1. Hf8AgLaCa2Ba4O24 (Pm): DFT-HSE06 computed E_g 5.5 eV
2. AlNaTe2 (I4/mcm): DD-RSH-CAM with spin-orbit coupling computed E_g 2.2 eV
3. TaDyPbSrO6 (P2_1/c): DFT-HSE06 (remark: 4f levels left out) computed E_g 4.8 eV
4. RuCoSi3 (P-4c2): DFT-HSE06 computed E_g 0.0 eV
5. GaInSe3S2 (P1): r²SCAN+rVV10 computed E_g 1.6 eV
6. In2GeCl6 (Fm-3m): DFT-HSE06 computed E_g 1.8 eV
7. ZnP8Te (P21/m): DFT-HSE06 computed E_g 0.3 eV
8. ZnCdP4 (C2): HSEsol computed E_g 2.0 eV
9. MgZnO2 (I41/amd), start: r²SCAN: GW (G₀W₀@r²SCAN) computed E_g 4.5 eV [measured: Mg0.5Zn0.5O (alloy): band gap 4.5 eV (film)]
10. antimony arsenide (Pnma): DFT-HSE06 computed E_g 0.1 eV [measured: SbAs (R3m): band gap 0 eV (metallic, no gap)]
11. NiGeO3 (R-3): DFT-HSE06 computed E_g 4.8 eV
12. MnYCsSe3 (Cmcm): DFT-HSE06 computed E_g 3.0 eV
13. Li6SnGeSb6Te14 (R3): DFT-HSE06 computed E_g 0.9 eV
14. Ga2OF4 (P2_1/c): DFT-r2SCAN computed E_g 3.7 eV
15. AlAuO2 (P4_2/mmc): DFT-HSE06 computed E_g 2.1 eV
16. SnCo2Ti2Se (P-4m2): DFT-r2SCAN computed E_g 1.1 eV
17. Ir2Ba3O9 (P6_3/mmc): DFT-HSE06 computed E_g 2.1 eV
18. OsSi2S2 (P2_1/c): G0W0 with spin-orbit coupling computed E_g 1.2 eV
19. cubic cadmium fluoride: DFT-HSE06 computed E_g 5.2 eV [measured: band gap 7.8 eV (an indirect gap, at an unstated temperature)]
20. AuSbS2 (C2/c): DFT-HSE06 computed E_g 2.1 eV
21. KCsS (F-43m): r²SCAN+rVV10 computed E_g 3.3 eV
22. AlVS4 (I222): DFT-HSE06 computed E_g 1.7 eV
23. Cu2HfTe3 (C2/m): DFT-HSE06 computed E_g 0.5 eV
24. GaSi2Se (P-3m1): DFT-HSE06 computed E_g 1.4 eV